DFT results

Mo24ZnSi7 (space group Im-3) by r2SCAN meta-GGA => average volume per atom 14.6 Å3/atom
OsIn3 (space group P42/mnm) by r2SCAN+rVV10 => average volume per atom 22.5 Å3/atom
orthorhombic Ac2Cu3 intermetallic (space group Cmcm) by r2SCAN meta-GGA => average volume per atom 24.9 Å3/atom
orthorhombic InSbSe (space group Pnma) by r2SCAN meta-GGA => average volume per atom 30.9 Å3/atom
tetragonal TiRu4Al3 intermetallic (space group I4/mmm) by r2SCAN meta-GGA => average volume per atom 13.6 Å3/atom
YZrCo7 (space group R-3m) by r2SCAN meta-GGA => average volume per atom 13.8 Å3/atom
cubic europium mercury oxide Eu3HgO (space group Pm-3m) by r2SCAN+rVV10 => average volume per atom 24.5 Å3/atom
orthorhombic magnesium copper arsenide MgCuAs (space group Pnma) by DFT (PBEsol) => average volume per atom 16.1 Å3/atom [experimental value: volume = 16.40 Å³/atom (diffraction)]
monoclinic tantalum nitride Ta8N13 (space group Pm), nonmagnetic calculation by r2SCAN meta-GGA => average volume per atom 13.0 Å3/atom
triclinic YAl7Si16O40(O2)4 (space group P1) by r2SCAN+rVV10 => average volume per atom 12.3 Å3/atom
triclinic rubidium thulium tungsten oxide RbTmW2O8 (space group P-1) by HSE06 hybrid DFT => average volume per atom 13.2 Å3/atom
BaHg3Bi2 (space group C2/m) by r2SCAN+rVV10 => average volume per atom 31.0 Å3/atom
triclinic lead zirconium oxide PbZr15O32 (space group P1) by r2SCAN0 => average volume per atom 11.2 Å3/atom
tetragonal tantalum selenide TaSe4 (space group P4/mcc) by r2SCAN meta-GGA => average volume per atom 22.9 Å3/atom
monoclinic scandium hafnium nitride Sc5HfN5 (space group C2/m) by r2SCAN meta-GGA => average volume per atom 12.5 Å3/atom
rocksalt LaP (space group Fm-3m) by r2SCAN+rVV10 => average volume per atom 27.7 Å3/atom [experimental value: volume = 27.18 Å³/atom (diffraction)]
tetragonal Ba6Al2O8(O2) (space group I4/m) by r2SCAN meta-GGA => average volume per atom 17.5 Å3/atom
YHf2B6 (space group P6/mmm) by DFT (PBEsol) => average volume per atom 10.3 Å3/atom
Ca2GaGeN (space group P21/m) by r2SCAN+rVV10 => average volume per atom 19.9 Å3/atom
Sc2ZnN (space group P63/mmc) by r2SCAN+rVV10 => average volume per atom 15.6 Å3/atom
orthorhombic calcium nickel silicide CaNiSi3 (space group Cmmm) by r2SCAN meta-GGA => average volume per atom 16.6 Å3/atom
NiCu3 (space group Pm-3m) by r2SCAN meta-GGA => average volume per atom 11.1 Å3/atom
hexagonal La23CoAl72 intermetallic (space group P-6m2), nonmagnetic calculation by r2SCAN meta-GGA => average volume per atom 22.1 Å3/atom
orthorhombic LaCo2GeC (space group Cmcm) by r2SCAN meta-GGA => average volume per atom 14.9 Å3/atom
layered perovskite K2ZnF4 by r2SCAN+rVV10 => average volume per atom 15.0 Å3/atom [experimental value: volume = 15.42 Å³/atom (diffraction)]
cubic magnesium scandium oxide Mg3ScO4 (space group Pm-3m) by r2SCAN meta-GGA => average volume per atom 10.0 Å3/atom
tetragonal Y4BiIn3(AsO4)8 (space group I-42m) by B3LYP => average volume per atom 13.2 Å3/atom
cubic yttrium rhodium carbide YRh3C (space group Pm-3m) by r2SCAN meta-GGA => average volume per atom 14.3 Å3/atom
AgCdAlTe3 (space group I-42d) by r2SCAN meta-GGA => average volume per atom 32.1 Å3/atom
RbBi5Nb4O18 (space group Cm) by r2SCAN+rVV10 => average volume per atom 13.8 Å3/atom
orthorhombic La3Pt2Zn3 intermetallic (space group Cmcm) by r2SCAN meta-GGA => average volume per atom 23.8 Å3/atom
Y9In3N2 (space group P-3m1) by r2SCAN+rVV10 => average volume per atom 24.1 Å3/atom